compound, symmetry, system, theory, result, experiment
vacancy-ordered double perovskite Br6Cs2Sn, No. 225, -, r²SCAN, theoretical density 4.33 g/cm³; signed distance to the hull of all other phases (positive above) -74 meV atom⁻¹; cohesive energy (E_coh) 2.85 eV/atom, -
Pt6Si5(001) surface, No. 11, slab: large, RPBE, RPBE ΔE_ads(*H) -0.428 eV, -
Ge2N6Sr5, No. 15, -, HSE, calculated Eg 2.56 eV, -
Au3P2Tl3, No. 166, -, r2SCAN+rVV10, theoretical density 10.67 g/cm³; signed distance to the hull of all other phases (positive above) 100 meV atom⁻¹; cohesive energy (E_coh) 3.22 eV/atom; electronic density of states at the Fermi level N(EF) 0.08 per eV per atom, -
B2MnO6Sn, No. 148, -, r2SCAN+U, energy cost of the most favourable interchange of two atoms of different species 1.84 eV, -
orthorhombic N4Zr3, -, -, r2SCAN+D4, net spin moment 0.00 μB/atom, -
LiSr2Zn, No. 38, compare: mixture, LDA, calculated Eg (LDA) 0.00 eV, -
PdGeS, Pca21, -, r²SCAN, bulk modulus K 118 GPa, -
CaNaPd2Si, No. 5, -, r²SCAN, theoretical density 4.90 g/cm³; signed distance to the hull of all other phases (positive above) 58 meV atom⁻¹; cohesive energy (E_coh) 3.83 eV/atom; electronic density of states at the Fermi level N(EF) 0.33 per eV per atom, -
TiSn2O6, Cmmm, -, r²SCAN, theoretical density 6.09 g/cm³; signed distance to the hull of all other phases (positive above) 34 meV atom⁻¹; cohesive energy (E_coh) 5.46 eV/atom, -
AlSb2Te2Cl4, P-1, -, r2SCAN+rVV10, calculated Eg 0.80 eV, -
2H-AgAlO2, -, -, G0W0 with spin-orbit coupling, calculated Eg 2.93 eV, "AgAlO2 (β, cristobalite type): band gap 2.95 eV"
HfNZr(101) surface, No. 31, -, r²SCAN, specific surface energy 2.44 J m-2, -
InN3Y4, No. 194, -, r²SCAN, net spin moment 0.00 μB/atom, -
Ti2Se, Pnnm, -, GGA-PBEsol, volume 15.7 Å³/atom, volume 16.46 Å³/atom (diffraction)
cubic Laves phase Pt2Sr, -, -, r²SCAN, net spin moment 0.00 μB/atom, -